DFT results

monoclinic In₂SSe in Pm, atomically thin sheet, 2 layers; DFT (LDA); calculated band gap 1.05 eV
(100) orthorhombic O₅Ta₂ surface in Cmmm, 7.7 Å film; DFT-r2SCAN; calculated band gap 3.13 eV [measured: bulk O5Ta2 (phase not stated): band gap 3.9 eV]
(112̄0) rhombohedral Br₂CsK surface in R3̄m, 5.0 Å film; HSE06@PBE; calculated band gap 5.17 eV
monoclinic PdSe₆Ta₂ in C2/m, atomically thin sheet, 2 layers; DFT-PBE; calculated band gap 0.00 eV [measured: bulk PdSe6Ta2 (C2/m): band gap 0 eV (a metal, no gap)]
(010) monoclinic GeO₄Si surface in Cc, 8.9 Å film; HSE06@PBE; calculated band gap 3.23 eV
monoclinic AlGaSeTe in Pm; DFT-r2SCAN; calculated band gap 0.91 eV
cubic AsCa₆NSb₂ in Fm3̄m; DFT-PBE; calculated band gap 0.63 eV
tetragonal Hf₃O₈W in P4̄m2; r2SCAN+D3(BJ); calculated band gap 0.00 eV
1T-PtSe₂, atomically thin sheet, 1 layer; DFT (LDA); calculated band gap 1.28 eV [measured: PtSe2 (P-3m1): band gap 0.2 eV (film, 4 layers, 77 K, scanning tunnelling spectroscopy)]
hexagonal CdTe; HSE06@PBE; calculated band gap 1.29 eV [measured: CdTe (P63mc): band gap 1.47 eV (film, UV-Vis absorption)]
(110) orthorhombic N₂OSi₂ surface in Cmc2₁, 18.9 Å film; SCAN; calculated band gap 4.27 eV
beta-Ga2O3 in C2/m, (100) surface, 17.9 Å film; HSE06@PBE; calculated band gap 3.96 eV [measured: bulk Ga2O3 (β, C2/m): optical gap 4.7 eV (single crystal, (100) face, UV transmission)]
cassiterite (O₂Sn), (100) surface, 4.8 Å film; PBE+D3; calculated band gap 1.49 eV [measured: bulk O2Sn (P42/mnm): band gap 3.6 eV (300 K, optical)]
rhombohedral Br₆SnZn in R3, atomically thin sheet, 1 layer; PBE+D3; calculated band gap 1.78 eV
rhombohedral CdO₃Ti in R3c; DFT-PBEsol; calculated band gap 2.47 eV [measured: CdO3Ti (phase not stated): band gap 2.8 eV]
cubic Cs₃FTe in Pm3̄m; DFT-PBEsol; calculated band gap 2.26 eV
Al2AsP in Pmc21; DFT-r2SCAN; calculated band gap 2.03 eV
Al2SiO5 in Cmcm, (001) surface, 13.6 Å film; HSE06@PBE; calculated band gap 6.85 eV [measured: bulk Al2SiO5 (Pnma): band gap 9.1 eV (single crystal, XPS valence edge plus core-level electron energy loss onset)]
(001) NaCl-type SeSn surface, 12.0 Å film; DFT-r2SCAN; calculated band gap 0.91 eV [measured: bulk SeSn (Pnma): band gap 0.9 eV (indirect)]
(001) monoclinic Si surface in C2/m, 20.4 Å film, hydrogen-capped; DFT-PBE; calculated band gap 0.66 eV [measured: bulk Si (phase not stated): band gap 1.12 eV (298 K, indirect, bulk)]
AlNi, (110)-oriented film, about 14 Å thick, with Mg for the outermost Al; DFT-PBEsol; calculated band gap 0.00 eV
CoNiGeSi in P21/m, (010) surface, 9.8 Å film; DFT-PBEsol; calculated band gap 0.00 eV
γ-InSe in R3m; PBE+D3(BJ); calculated band gap 0.29 eV [measured: band gap 1.25 eV (γ, single crystal, 298 K, PL peak energy, exfoliated multilayer flake about 20 nm thick, photoluminescence)]
(001) α-Si₂Sr surface, 9.7 Å film; DFT-r2SCAN; calculated band gap 0.00 eV [measured: bulk Si2Sr (Si2Sr type, P4332): band gap 0.04 eV (thermal gap from carrier density at 180-300 K, Hall carrier density)]